Simulation summary

| Formula | Space group | Case | experiment | Functional | Volume [Å³/atom] |
|---|---|---|---|---|---|
| La$_{2}$ScAlO$_{6}$ | P-6m2, #187 | - | - | PBE | 14.5 |
| GdY$_{3}$Fe$_{4}$O$_{12}$ | Pm, #6 | - | - | PBE+U | 11.6 |
| rock-salt CdTe | Fm-3m | - | CdTe (F-43m): volume = 34.01 Å³/atom (diffraction) | LDA | 25.9 |
| Ag$_{5}$CuIn$_{2}$ | Pmm2, #25 | - | - | PW91 | 18.5 |
| MgCu2-type SrAl$_{2}$ | - | - | - | r²SCAN | 23.4 |
| Pb$_{3}$ZrTi$_{2}$O$_{9}$ | Pmm2, #25 | biaxial ε$_{∥}$ = +3%, (010) plane | - | r²SCAN | 14.1 |
| TaVMoC$_{3}$ | P3m1, #156 | - | - | MACE-MPA-0 (machine-learned potential) | 10.3 |
| HfTaC | P3m1, #156 | - | - | WC | 14.7 |
| NaLaHf$_{2}$O$_{6}$ | Amm2, #38 | - | - | MACE-MPA-0 (machine-learned potential) | 13.9 |
| rhombohedral InGaAl2O6 (indium gallium aluminum oxide) | R3, #146 | -1% biaxial strain in the (10-10) plane | - | PBE | 10.0 |
| selenious anhydride | P4$_{1}$2$_{1}$2, #92 | - | SeO2 (P42/mbc): volume = 14.58 Å³/atom (139 K, diffraction) | SevenNet-0 (machine-learned potential) | 16.3 |
| AgPd$_{6}$AuSn$_{4}$ | C2/m, #12 | biaxial ε$_{∥}$ = +2%, (001) plane | - | PBEsol | 17.1 |